We ran SevenNet-0+D3(BJ) (machine-learned potential) on BiCs2PdSb (space group C2/m) (superlattice, 2/2 stacking) (remark: doubtful: it relaxed to a cell whose proportions differ from the given one's by over 8%) and found that its mean atomic volume is 37 Å^3/atom.
We ran PET-OMat-S (machine-learned potential) on CoSbTi2 (space group P21/m) and found that its formation enthalpy is -0.4 eV/atom.
We ran r2SCAN-L on YAgSi (space group P63/mmc) and found that its N(E) within ~0.4 eV of EF is 0.378 states/eV per atom.
When CdZnS2 (space group R3m) is calculated with DFT-LDA (remark: doubtful: it includes the strain energy of another functional's geometry), the formation enthalpy is -0.8 eV/atom.
We ran r2SCAN meta-GGA on ordered SrSi0.5Ge0.5O3 (space group P4/mmm) (superlattice, 1/1 stacking) and found that its directional harmonic mean hole mass ⟨1/mh*⟩⁻¹ is 0.941 m₀ and its 50th-percentile optical transition energy is 11.33 eV.
When Au4LaSn4Sr (space group P4mm) (superlattice, 1/1 stacking) is calculated with DFT (PBEsol), the N(E) within ~0.4 eV of EF is 0.388 states/eV per atom.
When ZrCd6 (space group Fm-3m) is calculated with HSE06 hybrid DFT, the calculated energy gap is 0.0 eV.
We ran r2SCAN+rVV10 on HfNbSSeTe2 (space group P3m1) (superlattice, 2/2 stacking) and found that its mass density is 6.931 g/cm^3, its mean nearest-neighbor separation is 2.662 Å, its unit cell dimension a is 3.690 Å, its unit cell dimension c is 25.92 Å, its average distance between S and its 3 nearest neighbours is 2.516 Å and its average distance between Se and its 3 nearest neighbours is 2.627 Å.
When AlCo2FeGaHfIr2 (space group Pm) (superlattice, 2/2 stacking) is calculated with MACE-MPA-0 (machine-learned potential), the formation enthalpy is -0.5 eV/atom.
We ran HSE06 hybrid DFT on CoCu2Ni2 (space group I4mm) and found that its total magnetic moment per atom is 0.6 Bohr magnetons per atom.
We ran PET-OMat-S (machine-learned potential) on Co3Ga4Mn (space group P4/mmm) and found that its Hill shear modulus is 64.99 GPa, its Young's modulus E in the Hill approximation is 170.1 GPa, its elastic modulus C11 is 234.9 GPa, its elastic modulus C12 is 92.04 GPa, its elastic modulus C13 is 127.9 GPa and its elastic modulus C33 is 170.9 GPa.
When ZnCdTi2O6 (space group R3) (1 + 1 superlattice) is calculated with AM05, the directional harmonic mean hole mass ⟨1/mh*⟩⁻¹ is 1.745 m₀.
When Hf2SeZr (space group Cmcm) is calculated with DFT-LDA, the N(E) within ~0.4 eV of EF is 0.649 states/eV per atom.
We ran DFT (PBEsol) on Fe2GaTi (space group P4/mmm) and found that its mean atomic volume is 12 Å^3/atom. Measurements on Fe2GaTi (Fm-3m) find a volume of 12.54 Å³/atom (diffraction).
We ran r2SCAN meta-GGA on AlPd2Sn (space group P21/c) (superlattice, 2/2 stacking) and found that its formation enthalpy is -0.6 eV/atom.
When CdSiTi2 (space group R-3m) is calculated with r2SCAN meta-GGA, the N(E) within ~0.4 eV of EF is 0.691 states/eV per atom.
When Mo3NbTi2 (space group C2/m) is calculated with r2SCAN meta-GGA, the N(E) within ~0.4 eV of EF is 1.094 states/eV per atom.
When AlCoGe (space group P4/nmm) is calculated with r2SCAN meta-GGA (remark: doubtful: it includes the strain energy of another functional's geometry), the formation enthalpy is -0.3 eV/atom.
We ran WC on AgAuCuI4 (space group I-4) and found that its formation enthalpy is -0.2 eV/atom.
We ran DFT (PBEsol) on Co3MoTi4 (space group P4/mmm) and found that its formation enthalpy is -0.3 eV/atom.
When copper(I) dicyanamide (space group Cmcm) is calculated with M11, the calculated energy gap is 8.9 eV.
We ran optPBE-vdW on MnFeCo2Si2 (space group Pmc21) (1 + 1 superlattice) (remark: doubtful: it includes the strain energy of another functional's geometry) and found that its formation enthalpy is -0.3 eV/atom.
We ran r2SCAN meta-GGA on Au2InSn (space group P-3m1) (superlattice, 2/2 stacking) and found that its N(E) within ~0.4 eV of EF is 0.327 states/eV per atom.
When PdCuSe4 (space group P2/m) is calculated with r2SCAN meta-GGA, the mass density is 6.223 g/cm^3, the mean nearest-neighbor separation is 2.399 Å, the unit cell dimension a is 5.011 Å, the cell length b is 3.667 Å, the unit cell dimension c is 7.056 Å and the β (conventional cell) is 90.82 °.
When 1T-chromium ditelluride (space group P-3m1) is calculated with DFT-LDA, the formation enthalpy is -0.1 eV/atom.
When zinc diarsenide (space group I4122) is calculated with DFT (PBEsol), the formation enthalpy is -0.1 eV/atom. Experimentally, ZnAs2 (P21/c) has a formation enthalpy of -73.61 kJ/mol, or -0.2543 eV/atom (emf of a molten-salt cell).
We ran TASK on gadolinium indate (space group P-3m1) (superlattice, 2/2 stacking) and found that its largest atomic spin magnetic moment is 6.738 Bohr magnetons.
We ran WC on AgNi (space group Cmmm) and found that its formation enthalpy is 0.2 eV/atom.
When AlCZr3 (space group Pm-3m) is calculated with r2SCAN meta-GGA, the formation enthalpy is -0.6 eV/atom.
When NiRuSi2Sr (space group I-4m2) is calculated with SevenNet-0 (machine-learned potential), the mean atomic volume is 18 Å^3/atom.
When Al2AsBiH2Rb2 (space group Pm) (superlattice, 1/1 stacking) is calculated with DD-r2SCANH, the calculated energy gap is 1.9 eV.
We ran WC on BRuY2Zn (space group P4/mmm) and found that its N(E) within ~0.4 eV of EF is 0.564 states/eV per atom.